DFT results

Compound	Space group	Case	Theory	Result	measured
CsCl-type ScPt	-	-	DFT-PBE	average volume per atom 18.0 Å3/atom	volume = 17.45 Å³/atom (diffraction)
In<sub>3</sub>AsSb<sub>2</sub>	I-4m2	-	DFT-PBEsol	calculated band gap E<sub>g</sub> 0.00 eV	-
ScAu2	I4/mmm	-	DFT-PBEsol	near-Fermi-level density of states (DOS, window half-width ≈ 0.2 eV) 0.350 states/eV per atom; mean Fermi speed 5.813 10⁵ m/s	-
LaGeNO2	Pmma	-	DFT-PBE	lowest Γ-point phonon frequency excluding acoustic modes (imaginary reported as negative) -192.2 cm^-1	-
Al<sub>3</sub>P<sub>2</sub>As	P3m1	-	DFT-PBEsol	static ε<sub>r</sub> 10.9	-
RbAgGeF6	P3m1	+0.8% uniaxial strain along [0001]	HSE06@PBE	calculated band gap E<sub>g</sub> 5.04 eV	-
MgCdCu<sub>4</sub>Si<sub>2</sub>Se<sub>8</sub>	Pm	-1% (001) biaxial strain	DFT-PBEsol	calculated smallest direct gap 0.635 eV	-
GeSi<sub>5</sub>N<sub>8</sub>	Pm	-2.4% (010) biaxial strain, out-of-plane dimension fixed	DFT (LDA)	calculated smallest direct gap 4.189 eV	-